compound	space group	system	theory	result	measured
GaAlO3	Cm	-	GGA-PBEsol	density 4.805 g/cm³; mean nearest-neighbour distance 1.827 Å; lattice constant a 12.07 Å; unit cell dimension b 2.983 Å; c-axis lattice parameter 5.722 Å; interaxial angle β in the conventional cell 103.8 °	-
HfCu3	P63/mmc	-	r²SCAN	density 10.74 g/cm³; mean nearest-neighbour distance 2.602 Å; lattice constant a 5.620 Å; c-axis lattice parameter 8.343 Å; average nearest-neighbor distance at the 12-coordinate Cu site 2.720 Å	-
HfMoN	Pm	-	r²SCAN	density 11.81 g/cm³; mean nearest-neighbour distance 2.130 Å; lattice constant a 5.373 Å; unit cell dimension b 3.075 Å; c-axis lattice parameter 9.824 Å; interaxial angle β in the conventional cell 91.08 °	-
MgZn5Se6	R3	-	GGA-PBEsol	density 4.952 g/cm³; mean nearest-neighbour distance 2.452 Å; lattice constant a 6.964 Å; c-axis lattice parameter 19.76 Å; average nearest-neighbor distance at the 4-coordinate Se site 2.466 Å	-
cubic Rb2PtI6	-	-	r²SCAN	density 5.088 g/cm³; mean nearest-neighbour distance 2.990 Å; lattice constant a 11.38 Å; average nearest-neighbor distance at the 6-coordinate Pt site 2.694 Å	a = 11.217 Å (diffraction)
scheelite-type LuVO4	I41/a	-	GGA-PBEsol	density 7.138 g/cm³; mean nearest-neighbour distance 1.822 Å; lattice constant a 4.963 Å; c-axis lattice parameter 10.95 Å; average nearest-neighbor distance at the 8-coordinate Lu site 2.310 Å	LuVO4 (zircon type, I41/amd): density 6.23 g/cm³
Pb4C3Ge	R3m	-	rev-vdW-DF2	density 8.818 g/cm³; mean nearest-neighbour distance 2.369 Å; lattice constant a 3.893 Å; c-axis lattice parameter 40.35 Å; average distance from the Pb site to its first coordination shell 2.351 Å	-
ordered Cd0.5Zn0.5Te	Pmn21	-	GGA-PBE	density 5.478 g/cm³; mean nearest-neighbour distance 2.724 Å; lattice constant a 4.506 Å; unit cell dimension b 7.873 Å; c-axis lattice parameter 7.399 Å; average nearest-neighbor distance at the 4-coordinate Te site 2.776 Å	-
LaAlNb2O8	C2	-	DFT-LDA	density 5.363 g/cm³; mean nearest-neighbour distance 1.906 Å; lattice constant a 6.660 Å; unit cell dimension b 11.27 Å; c-axis lattice parameter 4.898 Å; interaxial angle β in the conventional cell 126.1 °	-
zinc-blende CuCl	-	-0.75% biaxial strain in the (110) plane	GGA-PBE	density 4.141 g/cm³; mean nearest-neighbour distance 2.340 Å; shortest Cu nearest-neighbour distance 2.340 Å; maximum first-shell bond length around copper 2.350 Å; strain perpendicular to the (110) plane 0.894 %	unstrained CuCl (nantokite, F-43m): density 4.136 g/cm³ (synthetic)
HgTe	F-43m	-	GGA-PBEsol	density 7.842 g/cm³; mean nearest-neighbour distance 2.826 Å; lattice constant a 6.526 Å; shortest distance between mercury and a neighbouring atom 2.826 Å	density 8.079 g/cm³ (single crystal, 290 K), a = 6.43 Å (zincblende, 298 K)
PbZn5Se6	P3m1	-	GGA-PBE	density 5.404 g/cm³; mean nearest-neighbour distance 2.522 Å; lattice constant a 4.090 Å; c-axis lattice parameter 21.38 Å; average nearest-neighbor distance at the 4-coordinate Zn site 2.498 Å	-
ZrSi3O8	Cmmm	-	GGA-PBE	density 4.507 g/cm³; mean nearest-neighbour distance 1.831 Å; lattice constant a 6.100 Å; unit cell dimension b 6.367 Å; c-axis lattice parameter 5.757 Å; average nearest-neighbor distance at the 6-coordinate Si site 1.840 Å	-
Cu3GeO4	Cm	-	rev-vdW-DF2	density 6.062 g/cm³; mean nearest-neighbour distance 1.936 Å; lattice constant a 5.399 Å; unit cell dimension b 3.911 Å; c-axis lattice parameter 8.902 Å; interaxial angle β in the conventional cell 107.5 °	-
ordered Mg0.5Cd0.5S	I-42d	-	GGA-PBEsol	density 3.532 g/cm³; mean nearest-neighbour distance 2.464 Å; lattice constant a 5.728 Å; c-axis lattice parameter 11.51 Å; average nearest-neighbor distance at the 4-coordinate S site 2.485 Å	-
La2ScYO6	P4/mmm	-	GGA-PBE	density 5.684 g/cm³; mean nearest-neighbour distance 2.237 Å; lattice constant a 4.210 Å; c-axis lattice parameter 8.369 Å; average nearest-neighbor distance at the 6-coordinate Y site 2.129 Å	-